Ho12Pt7In (I4/mcm): calculated and measured properties

Volume. In the lab it is 23.37 Å³/atom (diffraction). Calculations give 23.65 Å³/atom with DFT-r2SCAN.